Simulation summary

Formula	Symmetry	Case	Functional	Remark	Largest spin moment on one atom [μB]	observed
MnPS3	C2/m	+2% biaxial strain in the (001) plane	AM05	-	4.243	unstrained MnPS3 (monoclinic layered, antiferromagnetic, C2/m): ordered moment = 4.43 μB (for Mn, neutron powder diffraction)
CoZrH3	Cmcm	spins ferromagnetic	rev-vdW-DF2	doubtful	0.185	-